compound; symmetry; case; theory; result; measured
zircon-type LuPO4; I41/amd; -; PBEsol; "lattice constant a 6.793 Å; lattice constant c 5.939 Å"; a = 6.792, c = 5.954 Å (zircon)
vulcanite CuTe; -; -; optB88-vdW; volume 23.5 Å³/atom; volume = 21.37 Å³/atom (diffraction)
full-Heusler Co2TiSn; -; -; r²SCAN0; lattice constant a 6.106 Å; a = 6.073 Å (298 K)
cubic Ca1 F3 Rb1; Pm-3m; -; r2SCAN; "elastic constant C33 121 GPa; elastic constant C44 20.9 GPa; elastic constant C66 20.9 GPa"; -
LuCd4O(BO3)3; Cm; on the r2SCAN structure; G₀W₀@r²SCAN; calculated least direct gap 4.46 eV; -
orthorhombic P1 Re2; Pnma; -; r²SCAN+D4; "isotropic shear modulus 200 GPa; isotropic Young's modulus 498 GPa; isotropic Poisson's ratio 0.243; elastic constant C11 686 GPa; elastic constant C12 219 GPa; elastic constant C13 208 GPa"; -
cubic Eu3 S4; I-43d; -; vdW-DF-cx; lattice constant a 8.440 Å; a = 8.314 Å (diffraction)
orthorhombic B4 Cr3; Immm; -; rVV10; "lattice constant a 2.943 Å; lattice constant b 2.930 Å; lattice constant c 13.040 Å"; a = 2.949, b = 2.992 Å (powder, X-ray diffraction, on the paper's own axes)
1T-TiSe2; -; -; rev-vdW-DF2; "elastic constant C33 44.0 GPa; elastic constant C44 17.0 GPa; elastic constant C66 43.7 GPa"; C33 = 39 GPa, C44 = 14.3 GPa (trigonal, single crystal, inelastic neutron scattering), C66 = 39 GPa (trigonal, single crystal, inelastic neutron scattering)
monoclinic O3 Pb2; P21/c; -; LDA; volume 14.9 Å³/atom; volume = 15.28 Å³/atom (diffraction)
C14 HfMn2; P63/mmc; -; AM05; "lattice constant a 4.822 Å; lattice constant c 8.012 Å"; a = 4.995, c = 8.213 Å (MgZn2 type, X-ray powder diffraction)
hexagonal La2O3; -; -; PBE; "elastic constant C33 129 GPa; elastic constant C44 55.9 GPa; elastic constant C66 39.3 GPa"; -